r2SCAN predicts that trigonal Ba6AgAs [P-31c, No. 163] has a mean atomic volume of 55.7 A^3/atom. r2SCAN predicts that tetragonal ZrCo4Si2 [P42/mnm, No. 136] has a mean atomic volume of 12.6 A^3/atom. r2SCAN gives PdCu6Au12 [R-3] a mean atomic volume of 15.6 A^3/atom. r2SCAN gives triclinic PdAg2Au2 [P-1, No. 2] a mean atomic volume of 16.9 A^3/atom. r2SCAN gives rhombohedral Sc4Ru2ZnGa [R-3m, No. 166] a mean atomic volume of 17.3 A^3/atom. r2SCAN gives monoclinic Pb2Cu3B4O11 [P2/c, No. 13] a mean atomic volume of 11.8 A^3/atom. As measured, it has a volume of 11.62 Å³/atom (153 K, diffraction). r2SCAN predicts that Bi2O2(BO3) [Cmc21] has a mean atomic volume of 12.8 A^3/atom. r2SCAN+rVV10 predicts that trigonal Pr2GeBr2 [P-3m1, No. 164] has a mean atomic volume of 32.0 A^3/atom. r2SCAN predicts that ScFe4B4 [P21/m] has a mean atomic volume of 9.5 A^3/atom. r2SCAN+rVV10 gives C8H14N2O9Sr [C2/c] a mean atomic volume of 9.0 A^3/atom. r2SCAN+rVV10 gives triclinic C10H8BrN3O2 [P-1, No. 2] a mean atomic volume of 10.2 A^3/atom. Experimentally, C10H8BrN3O2 (P-1) has a volume of 10.80 Å³/atom (100 K, diffraction). r2SCAN predicts that tetragonal Ba2Pd4GeSb3 [P-4m2, No. 115] has a mean atomic volume of 23.7 A^3/atom. r2SCAN predicts that triclinic Rh7Ir4Pt [P-1, No. 2] has a mean atomic volume of 14.0 A^3/atom. r2SCAN predicts that Ag2Mn2AlS6 [C2/m] has a mean atomic volume of 18.5 A^3/atom. r2SCAN+rVV10 predicts that rhombohedral Sr9As4S15 [R3m, No. 160] has a mean atomic volume of 25.6 A^3/atom. r2SCAN gives Cu6Au [R-3m] a mean atomic volume of 12.4 A^3/atom.